Calculated properties

Experimentally, MgSnN2 (alloy, Fm-3m) has a band gap of 2.3 eV. Calculations on beta-NaFeO2-type magnesium tin nitride with evGW0 from r²SCAN yield a least direct gap by evGW0 of 2.68 eV.
Calculations on CsGeIO$_6$ (P312, No. 149) with evGW0 from r²SCAN yield a least direct gap by evGW0 of 6.29 eV.
Calculations on K$_2$PbO$_3$ (potassium plumbate) (Cmc2$_1$, No. 36) with evGW0 from r²SCAN yield a least direct gap by evGW0 of 3.83 eV.